{"compound": "LuGaO3", "space_group": "P3m1, no. 156", "system": "(0001)-plane biaxial strain: -1.2%", "method": "DFT-PBEsol", "static relative permittivity": 12.5}
{"compound": "SnSSe", "space_group": "P2/m", "system": "+1% uniaxial strain along [001]", "method": "MACE-MPA-0+D3(BJ) (machine-learned potential)", "minimum optical phonon frequency ω_min at the Γ point (imaginary modes negative) [cm⁻¹]": 63.91}
{"compound": "ordered Mo0.75W0.25S2", "space_group": "Imm2, no. 44", "system": "-0.75% [001] uniaxial strain", "method": "PBE+D3(BJ)", "volume [Å3/atom]": 17.2}
{"compound": "c-boron nitride", "system": "external pressure of 3 GPa", "experiment": "BN (F-43m) at ambient pressure: volume 5.91 Å³/atom (diffraction)", "method": "PET-OMat-S (machine-learned potential)", "volume [Å3/atom]": 5.9}
{"compound": "Al2NP", "space_group": "Cm", "method": "PBEsol+D3", "remark": "without LO-TO splitting", "highest-frequency Γ mode without LO–TO splitting [cm⁻¹]": 643}
{"compound": "ordered Sc0.5Ga0.5NO4", "space_group": "P-4, no. 81", "method": "DFT-r2SCAN", "remark": "doubtful", "harmonic mean of the directional hole effective masses [m₀]": 5.894}
{"compound": "scheelite-type hafnium germanate", "system": "shear strain of +4.5% between the [100] and [001] directions", "method": "DFT-r2SCAN", "remark": "doubtful", "average electron effective mass [m₀]": 0.78}
{"compound": "CdI2-type hafnium diselenide", "method": "PBE+D3(BJ)", "volume [Å3/atom]": 24.2}
{"compound": "WSSe", "space_group": "P-3m1", "system": "+2% biaxial strain in the (0001) plane", "method": "DFT-r2SCAN", "remark": "doubtful: the gap is so narrow that the bands may be inverted", "average electron effective mass [m₀]": 0.48}
{"compound": "PbGe4S5", "space_group": "I4/mmm, no. 139", "method": "PET-OMat-S (machine-learned potential)", "minimum optical phonon frequency ω_min at the Γ point (imaginary modes negative) [cm⁻¹]": -132.8}
{"compound": "LiPbSn", "space_group": "P63/mmc, no. 194", "method": "DFT-PBEsol", "ΔH_f [eV per atom]": -0.13}
{"compound": "Co5Cu", "space_group": "P-62m, no. 189", "system": "+3.6% [1-100] uniaxial strain", "method": "DFT-r2SCAN", "magnetization M [μB per atom]": 1.47}
{"compound": "ordered Sr0.5Ca0.5HfO3", "space_group": "P4/mmm, no. 123", "system": "external pressure of 4 GPa", "method": "DFT (LDA)", "volume [Å3/atom]": 13.0}
{"compound": "B2NAs", "space_group": "P-6m2, no. 187", "system": "cell parameters taken from B2NP", "method": "rev-vdW-DF2", "average electron effective mass [m₀]": 0.08}
{"compound": "ordered GeS0.25Se0.25Te0.5", "space_group": "Pm, no. 6", "system": "(010)-plane biaxial strain: -1.5%", "method": "DFT-PBEsol", "lattice parameter a [Å]": 4.089, "b-axis lattice constant [Å]": 4.033, "lattice parameter c [Å]": 11.29, "mass density [g/cm^3]": 5.867, "average nearest-neighbor distance [Å]": 2.654, "smallest first-neighbour distance of selenium [Å]": 2.628}
{"compound": "rutile titanium dioxide", "space_group": "P42/mnm, no. 136", "system": "shear strain of +5.4% between the [110] and [001] directions", "method": "GFN1-xTB (tight binding)", "minimum optical phonon frequency ω_min at the Γ point (imaginary modes negative) [cm⁻¹]": -194.0}
{"compound": "NiCuZn2", "space_group": "Pmmm", "system": "-2.4% biaxial strain in the (010) plane", "method": "vdW-DF-cx", "remark": "without LO-TO splitting", "highest-frequency Γ mode without LO–TO splitting [cm⁻¹]": 266}
{"compound": "cobalt(II) bromide", "system": "sheet", "method": "DFT-r2SCAN", "average nearest-neighbor distance [Å]": 2.587, "thickness excluding van der Waals radii [Å]": 2.851, "lattice parameter a [Å]": 3.740, "⟨d_NN⟩ (Br site, 3-fold coordination) [Å]": 2.587}
{"compound": "WRuIr2", "space_group": "Pmm2, no. 25", "system": "+1% [001] uniaxial strain", "method": "DFT-PBEsol", "volume [Å3/atom]": 14.2}
{"compound": "RbNiI3", "space_group": "P63/mmc", "method": "DFT-PBE", "maximum local spin moment [μ_B]": 1.263}
{"compound": "germanium dioxide", "space_group": "Pccn, no. 56", "method": "DFT-PBEsol", "harmonic mean of the directional hole effective masses [m₀]": 2.714}
{"compound": "Ta5CrC6", "space_group": "C2/m, no. 12", "method": "DFT-PBEsol", "volume [Å3/atom]": 10.7}
{"compound": "Ti2CN", "space_group": "Cmmm", "system": "+2.4% shear strain between [001] and [100]", "method": "DFT-r2SCAN", "calculated electronic band gap [eV]": 0.00}
{"compound": "La2FeCoO6", "space_group": "P-1", "system": "+1.5% uniaxial strain along [100]", "method": "MACE-MPA-0 (machine-learned potential)", "energy relative to the unstrained structure [meV atom⁻¹]": 1.316, "σ (uniaxial, tension positive) [GPa]": 2.201}
{"compound": "ordered Si0.5Ge0.5", "space_group": "Pmma, no. 51", "system": "(100)-plane biaxial strain: +2.4%", "experiment": "Si0.5Ge0.5 (diamond-type random alloy, Fd-3m): highest zone-centre phonon 490 cm⁻¹ (film, 300 K, Raman scattering)", "method": "DFT-PBE", "remark": "without LO-TO splitting", "highest-frequency Γ mode without LO–TO splitting [cm⁻¹]": 455}
{"compound": "Pb6SSe2Te3", "space_group": "C2, no. 5", "method": "DFT-PBE", "ΔH_f [eV per atom]": -0.46}
{"compound": "ordered AlTe0.5Se0.5", "space_group": "Cm, no. 8", "method": "PBE+D3(BJ)", "⟨d_NN⟩ (Al site, 4-fold coordination) [Å]": 2.564}
{"compound": "Mg2TiSiO6", "space_group": "R3", "method": "DFT-PBE", "average electron effective mass [m₀]": 2.12}
{"compound": "ErNi2B2C", "space_group": "I4/mmm", "method": "DFT-PBEsol", "maximum local spin moment [μ_B]": 2.544}
{"compound": "Ta2Nb3CN4", "space_group": "P3m1", "method": "MACE-MPA-0 (machine-learned potential)", "G_VRH [GPa]": 143.2, "Hill Young's modulus E_H [GPa]": 379.6, "C11 [GPa]": 599.2, "C12 [GPa]": 262.7, "C13 [GPa]": 211.5, "C33 [GPa]": 694.5}
{"compound": "Al8BC5", "space_group": "R-3m, no. 166", "system": "-1.6% [0001] uniaxial strain", "method": "vdW-DF-C09", "remark": "doubtful", "DOS near E_F (about ±0.4 eV) [states/eV per atom]": 0.187}
{"compound": "indium oxide", "space_group": "P3121, no. 152", "system": "(11-20) plane strained biaxially by +1%, remaining dimensions unchanged", "method": "DFT-PBEsol", "energy relative to the unstrained structure [meV atom⁻¹]": 2.275, "average in-plane normal stress (+ tensile, − compressive) [GPa]": 3.360}